Calculated properties

Calculations on Zn2Hg2S3Se (Pmm2, orthorhombic) (+1.6% uniaxial strain along [100]) with SevenNet-l3i5+D3(BJ) (machine-learned potential) yield a volume of 23.4 Å³ per atom.
With PBEsol+U, we obtain for V2CO (P-6m2) a volume of 9.0 Å³ per atom.
With r²SCAN, we obtain for Cd5ZnSSe5 (Cm, monoclinic) (+1.2% uniaxial strain along [010]) a lattice constant a of 22.13 Å, a lattice constant b of 4.295 Å, a lattice constant c of 7.330 Å, a density of 5.341 g/cm³, a mean distance to the nearest neighbour of 2.554 Å and a shortest distance from Zn to its first shell of neighbours of 2.454 Å.
With GGA-PBEsol, we obtain for zinc-blende CdS (F-43m) (+1% uniaxial strain along [001]) an energy relative to the unstrained cell of 0.141 meV/atom and a uniaxial stress, positive in tension of 0.285 GPa.
With r²SCAN, we obtain for W2GeSi3 (Cmmm, orthorhombic) a density of states within about 0.4 eV of the Fermi level of 0.121 states/eV per atom.
Calculations on CsCl-type ZrRu with WC yield a volume of 17.0 Å³ per atom. When it is measured, the volume is 17.21 Å³/atom (diffraction).
Calculations on Cs2RhCl3I3 (R3m, rhombohedral) with GGA-PBEsol yield a volume of 34.2 Å³ per atom.
With revTPSS, we obtain for InGa3AlSb5 (R3m, rhombohedral) (-1% biaxial strain in the (0001) plane) a volume of 29.7 Å³ per atom.
Calculations on hafnium zirconate (R-3m, rhombohedral) with r²SCAN (remark: doubtful: it includes the strain energy of another functional's geometry) yield a formation energy of -3.80 eV per atom.
Calculations on La2Ni4Zn3Ge3 (P6/mmm) with GGA-PBE yield a density of states within about 0.4 eV of the Fermi level of 0.543 states/eV per atom.
With GGA-PBEsol, we obtain for copper aluminium ditelluride (I-42d, tetragonal) (-2.4% uniaxial strain along [110]) a volume of 26.9 Å³ per atom.
With CHGNet 0.3.0 (machine-learned potential), we obtain for cubic CsPbBr3 (Pm-3m) (+5.4% shear strain between [001] and [110]) (remark: without LO-TO splitting) a highest zone-center phonon frequency of 94 cm⁻¹.
With r²SCAN, we obtain for Rh3MnO6 (Cmmm, orthorhombic) a net magnetic moment of 0.45 μB per atom.
With GGA-PBEsol, we obtain for LiScSe2 (Imma, orthorhombic) a formation energy of -1.58 eV per atom.
Calculations on La2GeI2 (R-3m, rhombohedral) with rev-vdW-DF2 yield a mean electron effective mass of 0.36 electron masses.
Calculations on In2MnSnTe4 (I-42m, tetragonal) (-1.6% biaxial strain in the (001) plane) with GGA-PBEsol yield a net magnetic moment of 0.00 μB per atom.